Computed values

zincblende InP in No. 216, +0.5% biaxial strain in the (001) plane / PBE / atomic volume 26.6 Å3/atom; vs lab value: unstrained InP (F-43m): volume 25.41 Å³/atom (diffraction)
ordered In$_{0.5}$Al$_{0.5}$Bi in No. 160 / PBEsol / calculated density 6.660 g/cm3 / mean nearest-neighbor separation 2.789 angstrom / length of lattice vector a 4.621 angstrom / unit cell dimension c 22.64 angstrom / average distance from the Bi site to its 4 nearest neighbors 2.831 angstrom
ordered PdSi$_{0.25}$Ge$_{0.75}$ in No. 6, at 10 GPa / r²SCAN / atomic volume 14.9 Å3/atom
Zr3NiSi4 in Pm / revPBE / DOS within ~0.2 eV of E$_{F}$ 0.534 states/eV per atom